| formula | symmetry | system | measured | functional | remark | result |
|---|---|---|---|---|---|---|
| IrCo2Ni2Al5 | R3m, no. 160 | Sn_{Al} center (next to 4 Co and 4 Ni), 5% Sn-doped | - | PBEsol | - | mean density of states in a window of roughly ±0.4 eV centred on EF 0.557 states/eV per atom; spin polarization P close to the Fermi level -7.64 %; total magnetic moment per cell 2.444 Bohr magnetons; maximum local spin moment 0.427 Bohr magnetons |
| (111)-oriented L12 MgAg3 surface | - | 7.1-Å-thick slab | - | PBEsol | doubtful | mean density of states in a window of roughly ±0.2 eV centred on EF 0.402 states/eV per atom |
| Hf4Co7Ge6 | Im-3m | - | - | PBE | - | cell length a 7.839 angstrom |
| NbW3S7Se | P3m1 | - | - | rev-vdW-DF2 | - | mean density of states in a window of roughly ±0.4 eV centred on EF 0.213 states/eV per atom |
| InGaAl2O6 | Cm, no. 8 | V_{O}^{×} center (next to 3 Al), 30-site supercell | - | PBEsol | - | mean radial shift ⟨Δr⟩ of the defect's first neighbours (negative if inward) 0.033 angstrom; largest displacement magnitude among host-lattice atoms 0.165 angstrom |
| (11-20)-oriented InGaS3 surface | R3c, no. 161 | 9.5-Å-thick slab | - | PBEsol | - | γ_surf 0.48 J/m² |
| SnSi2 | P3m1, no. 156 | Co_{Si} center (site 6 of 8), sublattice concentration 1/32 | - | PBE+rVV10L | doubtful: it includes the strain energy of another functional's geometry | ΔE_sub 0.98 eV |
| SnGeSiN4 | Pm | neutral Sn-on-Ge antisite (site 1 of 2), 28-atom cell | - | PBEsol | - | theoretical max. energy gap near EF 1.294 eV; theoretical energy separation between the highest filled and lowest empty states 1.294 eV |
| WAl4 | I4/m, no. 87 | Ta_{W} center, sublattice concentration 1/5 | - | PBE | - | cell length a 6.561 angstrom; lattice constant c 3.624 angstrom; mean dopant-site bond length (CN = 12) 2.827 angstrom; relative change in volume per atom 1.192 % |
| Tl2VCS | P-6m2, no. 187 | - | - | HSEsol | - | theoretical energy gap 0.00 eV |
| (001)-oriented Ta3V2C5 surface | Immm, no. 71 | 23.0-Å-thick slab | - | PBE | - | vacuum work function 4.20 eV |
| GeSi5N8 | Pm | Bi substituting for Si (site 5 of 5), 1 in 15 | - | rev-vdW-DF2 | doubtful: it includes the strain energy of another functional's geometry | ΔE_sub 7.93 eV |
| BaSr4 | R-3m | (10-11) surface, 10.9 Å film | - | r²SCAN | - | γ_surf 0.41 J/m² |
| cubic lithium bismuthide | - | Cd_{Li} center (next to 4 Bi and 4 Li), sublattice concentration 1/24 | - | PBE+D3(BJ) | doubtful: it includes the strain energy of another functional's geometry | ΔE_sub 1.55 eV |
| β-GaAlO3 | C2/m | (001) surface, 5.6 Å film | - | HSE06@PBE | - | ionization energy 8.41 eV |
| Hf4C3N | Pm-3m | Ti substituting for Hf (next to 4 C and 2 N), 1 in 16 | - | PET-OMat-S (machine-learned potential) | - | ΔE_sub 0.59 eV |
| KFe2S3 | Cmcm, no. 63 | - | - | PBEsol | doubtful | mean density of states in a window of roughly ±0.4 eV centred on EF 0.601 states/eV per atom |
| Cr | - | (111) film, about 11 Å thick, with Fe for the outermost Cr | - | PBEsol | doubtful | mean nearest-neighbor separation 2.353 angstrom; z_max − z_min of the atomic positions 10.25 angstrom; nearest-neighbour distance from a substitution site to the rest of the slab 2.271 angstrom |
| (0001)-oriented InCu3O2 surface | R-3m, no. 166 | 6.5-Å-thick slab | - | PBEsol | - | ionization energy 4.76 eV |
| (11-20)-oriented InAlP2 surface | R3m, no. 160 | 8.0-Å-thick slab | Al0.5In0.5P (alloy, F-43m): smallest direct gap 2.69 eV (film, 5 K) | HSE06 | - | theoretical energy gap 2.11 eV |
| GeSiO4 | Pmmm, no. 47 | - | - | PBE | doubtful: it includes the strain energy of another functional's geometry | formation energy -2.01 eV atom⁻¹ |
| Zr2CN | R-3m, no. 166 | - | - | r²SCAN | - | mean density of states in a window of roughly ±0.2 eV centred on EF 0.248 states/eV per atom |
| Al2GeSiO7 | Cm | (010) surface, 3.9 Å film | - | r²SCAN | - | ionization energy 6.01 eV |
| ZnSnN2 (zinc tin nitride) | P3m1, no. 156 | - | - | RPBE | - | theoretical energy gap 0.00 eV |
| BaPtP | P213 | K substituting for Ba, 25% K | - | MS2 | doubtful: the average over energy may be far from the value at the Fermi level itself, and can even change the other way | mean density of states in a window of roughly ±0.4 eV centred on EF 0.376 states/eV per atom |
| (001)-oriented orthorhombic nickel germanide surface | Pnma, no. 62 | 5.7-Å-thick slab | - | MACE-MPA-0 (machine-learned potential) | - | γ_surf 1.21 J/m² |
| C | R-3m | sheet, 3 layers | C (graphene, P63/mmc): work function 4.6 eV (monolayer) | vdW-DF-cx | doubtful | vacuum work function 4.51 eV |
| Y2Sc2AlN5 | R3m, no. 160 | - | - | PET-OMat-S (machine-learned potential) | - | Hill-averaged shear modulus GH 110.0 GPa; Young's modulus (Voigt–Reuss–Hill average) 274.0 GPa; C11 332.9 GPa; C12 120.5 GPa; C13 81.93 GPa; C33 380.2 GPa |
| (100)-oriented LaPd2Ge2 surface | I4/mmm, no. 139 | 8.7-Å-thick slab | - | PBEsol | - | mean density of states in a window of roughly ±0.2 eV centred on EF 0.626 states/eV per atom |
| Mg5Pb | P-62m | (10-10) surface, 4.8 Å film | - | PBEsol | - | mean nearest-neighbor separation 3.118 angstrom; vertical distance between the film's topmost and bottommost nuclei 3.255 angstrom; minimum interatomic distance 3.110 angstrom |
| ZrSnSe2S2 | - | two-dimensional structure | - | PBEsol | - | theoretical energy gap 0.00 eV |
| (10-10)-oriented Ga3Sc2AlN6 surface | P31m, no. 157 | 4.9-Å-thick slab | - | PBEsol | - | mean nearest-neighbor separation 1.908 angstrom; vertical distance between the film's topmost and bottommost nuclei 3.406 angstrom; minimum interatomic distance 1.859 angstrom |